CuPt4Se8 (R-3m), Cu(Se)^{0} (3-fold site), relative to the pure elements, supercell of 26 atoms
functional: r²SCAN
formation energy E_f: 2.30 eV

ZnCo2Y2 (P4/mbm), Y(Zn)^{0}, periodic cell with 30 atoms
functional: HSE06
DOS within ~0.4 eV of EF: 0.565 states/eV per atom

In5Rh2 (C2/m), (001) surface, film thickness 14.3 Å
functional: r²SCAN
surface energy γ: 0.97 J m-2

LaVO4 (P21/c), Ta substituting for V, 1 in 4
functional: HSE06
computed widest gap in the density of states around EF: 5.191 eV
computed HOMO-LUMO gap: 5.191 eV
lab value: LaVO4 (P21/c): optical gap 3.4 eV (roughly, from a Tauc plot that assumes an indirect gap, at room temperature, by diffuse reflectance, on a polycrystal)